Simulation summary

With r2SCAN, we obtain for calcium metavanadate [No. 12] a V/N of 14.2 Å3/atom.
Calculations on PaCu2In [No. 225] with r2SCAN yield a V/N of 18.3 Å3/atom.
With r2SCAN, we obtain for CuCrSnS4 [P4122] a V/N of 18.9 Å3/atom.
Calculations on CuPtF6 [No. 2] with r2SCAN yield a V/N of 12.1 Å3/atom. As measured, CuPtF6 (P-1) has a volume of 12.28 Å³/atom (diffraction).
Calculations on tristrontium tungstate [No. 14] with HSE06 yield a V/N of 14.7 Å3/atom.
With r2SCAN+rVV10, we obtain for rock-salt tin telluride [No. 225] a V/N of 31.7 Å3/atom. As measured, it has a volume of 31.11 Å³/atom (diffraction).
Calculations on Sc2SbTe [No. 166] with r2SCAN+rVV10 yield a V/N of 25.2 Å3/atom.
With r2SCAN+rVV10, we obtain for barium borophosphate [No. 154] a V/N of 12.7 Å3/atom. Measurements on BaBPO5 (P3221) find a volume of 12.77 Å³/atom (diffraction).
With r2SCAN, we obtain for Li7W5O16 [No. 8] a V/N of 10.1 Å3/atom.
Calculations on CaGa2P2 [P63/mmc] with r2SCAN yield a V/N of 20.9 Å3/atom.
Calculations on Li3Cd2In3 [No. 71] with r2SCAN+rVV10 yield a V/N of 20.1 Å3/atom.
With r2SCAN, we obtain for NaLa3Te4 [I4/mmm] a V/N of 34.1 Å3/atom.
With r2SCAN, we obtain for K2ZrSe3 [No. 36] a V/N of 32.8 Å3/atom.
With r2SCAN+rVV10, we obtain for RbK2Ag3As2 [No. 166] a V/N of 27.4 Å3/atom.
With r2SCAN+rVV10, we obtain for CaBi2Te4 [R-3m] a V/N of 34.5 Å3/atom.
With r2SCAN, we obtain for CsSb2S4 [No. 2] a V/N of 30.0 Å3/atom.